Compound	Space group	Method	Volume [Å^3/atom]	measured
orthorhombic CaRhGe₂	Cmcm	r2SCAN	18.8	-
LaMgSnBi	Pmmm	r2SCAN+rVV10	27.9	-
TlBiZn2Cl8	R-3	r2SCAN+rVV10	26.2	-
trigonal Cs₃CuCd₂Br₉	P3̄m1	r2SCAN+rVV10	31.3	-
CaCuAu4Ga2	R-3m	r2SCAN	18.5	-
monoclinic Ag₂GeF₇	C2/c	r2SCAN	16.1	-
orthorhombic La₃ReO₈	Cmcm	r2SCAN	14.1	La3ReO8 (P21/m): volume 13.90 Å³/atom (diffraction)
Sc6Fe2Pd	Immm	r2SCAN	19.8	-
Ti2MnIn	P4/mmm	r2SCAN	16.8	-
hexagonal NdZn₅	P6/mmm	r2SCAN	17.2	volume 17.88 Å³/atom (diffraction)
SrPt2Sn2	C2/m	r2SCAN	24.0	-
ScMgAgAu	F-43m	r2SCAN	18.5	-
Ac5NpN6	C2/m	r2SCAN	19.7	-
orthorhombic Ac₄O₄Se₃	Amm2	r2SCAN	23.4	-
rhombohedral Cs₆OBr₄	R3̄c	r2SCAN+rVV10	41.5	-
hexagonal ErRh₃B₂	P6/mmm	r2SCAN	12.9	ErRh3B2 (C2/m): volume 12.85 Å³/atom (diffraction)
tetragonal Na₂USiO₆	I4₁/acd	r2SCAN	13.9	volume 13.52 Å³/atom (diffraction)
rhombohedral Ra₂La₂MnW₂O₁₂	R3̄m	r2SCAN+U	14.1	-
tetragonal Sr₂RuPt₃Ge₄	P4̄m2	r2SCAN	19.3	-
tetragonal Li₂LaPuO₂Se₂	P4mm	r2SCAN	18.5	-
BaSr2MgI8	P2/m	r2SCAN+rVV10	44.3	-
orthorhombic SrNiZn₃	Cmcm	r2SCAN	18.2	-
orthorhombic Ag₃TaF₈	C222	r2SCAN+rVV10	16.6	-
orthorhombic SrPd₅As₂	Immm	r2SCAN	18.1	-
Li2VPN4	I-4	r2SCAN	10.4	-
orthorhombic Sc₂FeRh₅	Pbam	r2SCAN	14.8	-
orthorhombic NbV₅Ga₂	Pbam	r2SCAN	14.1	-
hexagonal Zr₃IrPdAuZn₃	P6̄	r2SCAN	17.5	-
α-diselenium dibromide	-	r2SCAN+rVV10	29.9	volume 31.48 Å³/atom (diffraction)
triclinic K₄YPu₃O₁₂	P1̄	r2SCAN+U	15.4	-
hexagonal BaNi₆Ga₄	P6̄m2	r2SCAN	14.6	-
tetragonal MgHfZr	I4mm	r2SCAN	23.0	-